DFT results

Measurements on FeGaO3 (orthorhombic Pc2_1n, Pna21) at ambient pressure find a saturation moment per atom of 0.09 μB (ceramic, 5 K, vibrating sample magnetometry). At the r2SCAN+rVV10 level, gallium iron oxide (R32, #155) (at 4 GPa) shows a net spin moment of 0.00 μ_B/atom.